DFT results

Q: What does DFT (PBE) give for Y2NAs in P3m1 (remark: doubtful: it includes the strain energy of another functional's geometry)?
A: The heat of formation is -1.1 eV/atom.

Task: estimate the vdW-DF-cx result for ordered Na0.5Li0.5TaO3 in R32.
Answer: theoretical bandgap energy 2.9 eV

Q: What does PET-OMat-S (machine-learned potential) give for Cd6SSe2Te3 in C2/m (remark: without LO-TO splitting)?
A: The highest phonon wavenumber at q = 0 (without LO–TO splitting) is 159 cm^-1.

Q: What does DFT (PBEsol) give for Fe2Co3Ni3 in P4mm (-2.25% uniaxial deformation along [110])?
A: The avg. transverse strain εT is 0.643 %.

Q: What does mBJ give for ordered ZnSi0.5Ge0.5N2 in Pc (-2% biaxial strain parallel to (001)) (remark: doubtful)?
A: The hole conductivity effective mass (directional harmonic mean) is 1.314 mₑ.

Task: estimate the DFT (PBE) result for NaBiHf2O6 in R3 (pressurized to 4 GPa).
Answer: theoretical bandgap energy 3.0 eV

Q: What does PET-OMat-S+D3(BJ) (machine-learned potential) give for PbBi6S10 in R-3m?
A: The Voigt–Reuss–Hill shear modulus is 20.12 GPa, the Young's modulus E in the Hill approximation is 51.32 GPa, the elastic tensor component C11 is 83.31 GPa, the elastic tensor component C12 is 26.66 GPa, the elastic tensor component C13 is 23.61 GPa and the elastic tensor component C33 is 44.71 GPa.

Task: estimate the DFT (PBEsol) result for cubic niobium-three-tin (remark: doubtful: the average over energy may be far from the value at the Fermi level itself, and can even change the other way).
Answer: N(E) within ~0.2 eV of EF 1.481 states/eV per atom

Task: estimate the r2SCAN meta-GGA result for Zr2InC MAX phase (-3% uniaxial deformation along [0001]).
Answer: unit cell dimension a 3.384 angstrom, c-axis length 14.60 angstrom, density ρ 7.096 g/cm³, average nearest-neighbor distance ⟨dNN⟩ 2.507 angstrom, d_min(In–first shell) 3.118 angstrom and d_max from In to its first coordination shell 3.384 angstrom
In experiments on unstrained Zr2InC (MAX phase, P63/mmc), a = 3.34, c = 14.91 Å. In experiments on unstrained Zr2InC (P63/mmc), the density is 7.1 g/cm³ (theoretical density from lattice parameters).

Q: What does PBE+D3(BJ) give for In2Se2HI in Pmm2 (lattice fixed to that of Y2Se2HI)?
A: The average nearest-neighbor distance ⟨dNN⟩ is 2.518 angstrom and the mean first-shell distance ⟨R⟩ for the In site is 2.215 angstrom.

Q: What does r2SCAN+D3(BJ) give for ordered Lu2CTe0.5Se0.5 in R3m?
A: The hole conductivity effective mass (directional harmonic mean) is 0.607 mₑ.

Q: What does MACE-MPA-0 (machine-learned potential) give for CdGaS2Cl in P2/m (remark: doubtful: the cell is unstable against strain in DFT)?
A: The bulk elastic modulus is 43 GPa.

Q: What does DFT-LDA give for ZrTi3O8 in C222 (remark: doubtful: it includes the strain energy of another functional's geometry)?
A: The heat of formation is -3.5 eV/atom.

Q: What does PET-OMat-S (machine-learned potential) give for ScPb2TaO6 in Amm2 (-2% biaxial strain parallel to (001))?
A: The minimum optical phonon frequency ω_min at the Γ point (imaginary modes negative) is 53.51 cm^-1.

Task: estimate the PET-OMAD-S (machine-learned potential) result for ordered PbS0.75Se0.25 in Pm (remark: doubtful).
Answer: heat of formation -0.5 eV/atom

Q: What does rSCAN give for wurtzite magnesium telluride in P6_3mc (pressurized to 1 GPa)?
A: The average volume per atom is 33 Å^3/atom.
In the lab, MgTe (P63mc) at ambient pressure shows a volume of 32.42 Å³/atom (diffraction).

Task: estimate the PBE+D3(BJ) result for ordered Zr0.5Ti0.5SnS4 in P2/m.
Answer: d_min(S–first shell) 2.455 angstrom and d_max from S to its first coordination shell 2.626 angstrom

Task: estimate the DFT (PBEsol) result for ordered Na1.5Li0.5ZnS2 in Imm2 (pressurized to 5 GPa).
Answer: theoretical Eg^dir 1.710 eV

Q: What does PBE+D4 give for an isolated sheet of gallium monoselenide?
A: The VBM depth below vacuum is 5.8 eV.

Task: estimate the DFT-LDA result for La2ScTiO6 in P4/mmm.
Answer: heat of formation -3.6 eV/atom

Q: What does MACE-MPA-0 (machine-learned potential) give for ordered SnZr0.5Ti0.5O3 in Pmm2 (+1.5% uniaxial deformation along [010])?
A: The average volume per atom is 15 Å^3/atom.

Task: estimate the r2SCAN meta-GGA result for B2 ZnAu in Pm-3m.
Answer: N(E) within ~0.2 eV of EF 0.226 states/eV per atom and Fermi velocity averaged over the Fermi surface 15.87 10⁵ m/s

Task: estimate the DFT (PBE) result for ordered PbS0.5Se0.5 in P4/mmm.
Answer: total energy with respect to the R-3m structure 11.53 meV/atom

Task: estimate the DFT (PBEsol) result for CGSe in I4_1/amd.
Answer: heat of formation -0.3 eV/atom
Measurements on CuGaSe2 (I-42d) find a formation enthalpy of -316.6 kJ/mol.